AuLi2Ge (space group F-43m) by r2SCAN -> cell volume per atom 14.7 Å³ per atom [measured: volume 14.68 Å³/atom (diffraction)]
Sc2Pb (space group P63/mmc) by r2SCAN -> cell volume per atom 23.4 Å³ per atom
Cu3AsSe4 (space group P-43m), at 0.5 GPa by PBEsol -> cell volume per atom 20.9 Å³ per atom
half-Heusler SnPtZr, -3% uniaxial strain along [001] by PBEsol -> cell volume per atom 20.9 Å³ per atom
ZnPdMgSr (space group R3m) by HSE06 -> cell volume per atom 25.1 Å³ per atom
SrGeSe2 (space group Cm) by HSE06 -> cell volume per atom 28.7 Å³ per atom
InAlRaTe4 (space group I222), +1.2% uniaxial strain along [100] by HSE06 -> cell volume per atom 38.9 Å³ per atom
Al5As4Sb (space group I-4m2) by r2SCAN -> cell volume per atom 24.1 Å³ per atom
AuBa2Si (space group R3m) by r2SCAN+SOC -> cell volume per atom 39.0 Å³ per atom
Ir3Nb (space group Pm-3m) by PBEsol -> cell volume per atom 14.6 Å³ per atom [measured: volume 14.75 Å³/atom (diffraction)]
AgBSnO4 (space group I-4) by r2SCAN -> cell volume per atom 13.3 Å³ per atom
Sn5Ge3 (space group P1) by r2SCAN -> cell volume per atom 27.7 Å³ per atom
pyrite-type GeO2 by PBEsol -> cell volume per atom 8.7 Å³ per atom [measured: GeO2 (P42/mnm): volume 9.20 Å³/atom (diffraction)]
Ti6O (space group Cmmm) by PBEsol -> cell volume per atom 14.5 Å³ per atom [measured: Ti6O (P-31m): volume 15.43 Å³/atom (diffraction)]
Al5AuZr (space group P4/mmm) by r2SCAN-L -> cell volume per atom 17.7 Å³ per atom
Se2S (space group C2) by HSE06+D3 -> cell volume per atom 29.2 Å³ per atom